First-principles data

Calculations on Hg2Zn3S4Se [R3m] (on the lattice of Cd2Zn3S4Se) with optB88-vdW yield a calculated E_gap of 0.3 eV.

With DFT-HSE06, we obtain for CsRbTe [P4/nmm] a calculated E_gap of 2.6 eV.

Calculations on AuNi [Pm-3m] with DFT (LDA) yield a calculated E_gap of 0.0 eV.

Calculations on Cu2CoIrS4 [Pm] with GW (G0W0@r2SCAN) yield a calculated E_gap of 1.3 eV.

Calculations on VSn3Se8 [P2/m] with HSEsol yield a calculated E_gap of 0.0 eV.

Calculations on Ag₂CdSiSeTe₃ [Cm] (-2.4% biaxial strain in the (100) plane) with DFT-HSE06 yield a calculated E_gap of 1.2 eV.

With DFT-r2SCAN, we obtain for WSe₃ [Pm3̄m] (+1.6% biaxial strain in the (001) plane) a calculated E_gap of 0.0 eV.

Calculations on Y₂Pt₃Si [R3̄m] with HSE12s yield a calculated E_gap of 0.0 eV.

Calculations on Cs₂InBiCl₆ [Fm3̄m] with evGW0@r2SCAN yield a calculated E_gap of 2.8 eV.

Calculations on SnCl2 [C2/m] with DD-RSH-CAM yield a calculated E_gap of 3.3 eV. As measured, SnCl2 (Pnma) has a band gap of 3.9 eV.

With DFT-HSE06, we obtain for CdZn4S3Te2 [R3m] a calculated E_gap of 1.3 eV.

With WC, we obtain for Ba₃SrPt₂I₂ [Pm] a calculated E_gap of 0.0 eV.

With SCAN, we obtain for In₃AlP₃Sb [R3m] (on the lattice of In3AlAs3Sb) a calculated E_gap of 0.0 eV.

Calculations on SrAgZnAl₂ [Imm2] with DFT-HSE06 yield a calculated E_gap of 0.0 eV.

With DFT-r2SCAN, we obtain for PbZnSn2Sb4 [I-4] (at 4.5 GPa) a calculated E_gap of 0.0 eV.

With HSE06+D3(BJ), we obtain for TiZrS₃Se [Cm] a calculated E_gap of 0.7 eV.

Calculations on CuGa₃P₂Se₂ [P4̄m2] with r2SCAN+D3(BJ) yield a calculated E_gap of 0.9 eV.

With TASK, we obtain for Al3P2Bi [P-4m2] a calculated E_gap of 0.9 eV.

Calculations on hexagonal MoP (+1.6% uniaxial strain along [1-100]) with rVV10 yield a calculated E_gap of 0.0 eV. In the lab, unstrained MoP (P-6m2) shows a band gap of 0 eV (a metal, no gap).

Calculations on ZrNbC [P6̄2m] (on the lattice of ZrWC) with DFT-HSE06 yield a calculated E_gap of 0.0 eV.

With DFT-HSE06, we obtain for Ga₅As₂Sb₃ [R3m] a calculated E_gap of 0.0 eV.

Calculations on Cd₅Se₃Te₂ [Imm2] (on the lattice of Hg5Se3Te2) with DFT-HSE06 yield a calculated E_gap of 1.3 eV. As measured, CdSe0.6Te0.4 (hexagonal, P63mc) has a band gap of 1.55 eV (film, optical absorption).

Calculations on In₅AlSb₆ [R3] with MS-B86bl (remark: doubtful: the gap is so narrow that the bands may be crossed or inverted) yield a calculated E_gap of 0.0 eV.

Calculations on AgSbTe₂ [Pnma] with v2-sregTM yield a calculated E_gap of 0.8 eV. Measurements on AgSbTe2 (alloy, Fm-3m) find a band gap of 0.38 eV (infrared diffuse reflectance edge).

Calculations on Ba₄Tl₃InBi₄ [Cm] with DFT-HSE06 yield a calculated E_gap of 0.9 eV.

Calculations on HfZrS₄ [P2/m] with CAM-B3LYP yield a calculated E_gap of 4.4 eV.

Calculations on TiTaNi [Fmmm] with HSE12+SOC yield a calculated E_gap of 0.0 eV.

With GW (G0W0@r2SCAN), we obtain for Cu₂AlBSe₄ [I4̄] (+1.5% uniaxial strain along [001]) a calculated E_gap of 2.2 eV.

With DFT-HSE06, we obtain for In₂N [P6₃mc] a calculated E_gap of 0.0 eV.

With DFT-HSE06, we obtain for Mo₃Ag [Cmmm] a calculated E_gap of 0.0 eV.

Calculations on MgSe [P4₂/mnm] with DFT-r2SCAN yield a calculated E_gap of 3.3 eV. Experiment gives MgSe (zinc blende, F-43m) a band gap of 4.05 eV (300 K).

With DFT-PBEsol, we obtain for Cd₂MgHg₂ZnS₆ [Cm] (-3% biaxial strain in the (001) plane) a calculated E_gap of 0.8 eV.